Calculated properties

formula & symmetry & theory & remark & theoretical bandgap energy [eV] & experiment \\
\hline
SrGa$_{2}$Te$_{4}$ & Cccm, No. 66 & HSEsol & - & 1.03 & SrGa2Te4 (I4/mcm): band gap = 0.93 eV (powder, 295 K, diffuse reflectance) \\
Cs2ZrO3 & Cmcm & an optimally tuned hybrid with spin-orbit coupling & - & 6.32 & - \\
ordered Cd$_{0.2}$Zn$_{0.8}$S & I-4, No. 82 & r2SCAN & - & 2.38 & Cd0.2Zn0.8S (alloy, F-43m): band gap = 3.25 eV (film, 190 nm, optical absorption) \\
NiSi$_{35}$C$_{36}$ & P3m1, No. 156 & HSE06 & - & 0.00 & - \\
NdPdSb & P6$_{3}$/mmc, No. 194 & r2SCAN & 4f levels left out & 0.00 & - \\
ordered GaSb$_{0.125}$As$_{0.875}$ & F-43m, No. 216 & HSE06 & - & 0.99 & - \\
La$_{2}$Te$_{4}$O$_{11}$ & C2/c, No. 15 & DD-r²SCANH with spin-orbit coupling & - & 5.59 & - \\
BaCdAl4O8 & P-31m & HSE06 & - & 5.38 & - \\
Sc$_{2}$TeSe$_{2}$ & Immm, No. 71 & r²SCAN+rVV10 & - & 0.92 & - \\
Gd$_{8}$MnAl$_{7}$O$_{24}$ & P-1, No. 2 & HSE06 & - & 3.15 & - \\
Ba$_{2}$AuInO$_{4}$ & P4/mmm, No. 123 & r²SCAN+rVV10 & - & 1.96 & - \\
Pb$_{3}$(PO$_{4}$)$_{2}$ & C2/c, No. 15 & HSE06 & - & 4.61 & - \\